{"formula": "monoclinic Nb3WS8", "sg": "C2/m", "xc": "MACE-MPA-0 (machine-learned potential)", "remark": "doubtful: it includes the strain energy of another functional's geometry", "E_f [eV/atom]": -0.87}
{"formula": "Ti2V2CN3", "sg": "Imm2", "xc": "PBEsol", "DOS within ~0.2 eV of EF [states/eV per atom]": 0.564, "Hill shear modulus [GPa]": 196.0, "E_VRH [GPa]": 485.5, "Hill-averaged Poisson ratio": 0.239, "isotropic aggregate VP [km s⁻¹]": 9.905, "transverse acoustic velocity vT in polycrystalline form [km s⁻¹]": 5.802}
{"formula": "orthorhombic V3Mn6AlGa2", "sg": "Immm", "xc": "SevenNet-0 (machine-learned potential)", "mean atomic volume [Å3/atom]": 12.3}
{"formula": "rhombohedral ordered In0.25Ga0.75P0.5As0.5", "sg": "R3m", "xc": "PBEsol", "lowest Γ-point phonon frequency excluding acoustic modes (imaginary reported as negative) [1/cm]": 40.45}
{"formula": "β-MoB", "case": "(100) plane strained biaxially by +1.2%", "xc": "PBEsol", "mean atomic volume [Å3/atom]": 10.3, "observed": "unstrained MoB (I41/amd): volume = 10.23 Å³/atom (diffraction)"}
{"formula": "rhombohedral ordered Mg0.2Cd0.4Zn0.4O", "sg": "R3m", "xc": "HSE06", "calculated minimum direct band gap [eV]": 1.782}
{"formula": "tetragonal ordered Mg0.5Cd0.5S", "sg": "I41/amd", "xc": "HSE06", "mean atomic volume [Å3/atom]": 19.0}
{"formula": "monoclinic NaTlCaS2", "sg": "C2/m", "xc": "BEEF-vdW", "E_f [eV/atom]": -1.27}
{"formula": "tetragonal TiRh2Al3", "sg": "P4/mmm", "case": "(001) plane strained biaxially by +1.5%", "xc": "PBEsol", "lowest Γ-point phonon frequency excluding acoustic modes (imaginary reported as negative) [1/cm]": 113.7}
{"formula": "orthorhombic SrYCuSe3", "sg": "Cmcm", "xc": "HSE06", "theoretical density [g/cm^3]": 5.373, "average distance from each atom to its closest neighbor [Å]": 2.643, "cell length a [Å]": 4.094, "lattice parameter b [Å]": 13.57, "unit-cell parameter c [Å]": 10.62, "mean distance d_avg of the 6 nearest atoms from the Sr site [Å]": 3.167}
{"formula": "orthorhombic IrAuIn2", "sg": "Pmmm", "xc": "r2SCAN+SOC", "DOS within ~0.2 eV of EF [states/eV per atom]": 0.368, "average vF [10⁵ m/s]": 7.464}
{"formula": "SrInAlGe2", "sg": "P3m1", "xc": "MACE-MPA-0 (machine-learned potential)", "elastic stiffness constant C44 [GPa]": 17.84, "Hill-averaged Poisson ratio": 0.299, "isotropic aggregate VP [km s⁻¹]": 3.812, "transverse acoustic velocity vT in polycrystalline form [km s⁻¹]": 2.040, "Debye temperature (elastic) [K]": 230.5}
{"formula": "Zr2NbC2", "sg": "C2/c", "xc": "r²SCAN", "theoretical density [g/cm^3]": 6.671, "average distance from each atom to its closest neighbor [Å]": 2.215, "cell length a [Å]": 5.611, "lattice parameter b [Å]": 9.966, "unit-cell parameter c [Å]": 5.604, "β angle of the conventional unit cell [°]": 108.0}
{"formula": "trigonal SrBeSbH", "sg": "P3m1", "case": "under uniaxial strain of +3% in the [0001] direction, other dimensions fixed", "xc": "r²SCAN", "E_strain [meV per atom]": 4.324, "stress along the uniaxial loading direction (positive for tension) [GPa]": 2.380}
{"formula": "orthorhombic Sr2CdBiSb", "sg": "Cmc21", "xc": "r²SCAN", "calculated energy band gap [eV]": 0.64}
{"formula": "monoclinic SrCa5Sb3At3", "sg": "Cm", "case": "pressure: 6 GPa", "xc": "HSE06", "calculated minimum direct band gap [eV]": 1.814}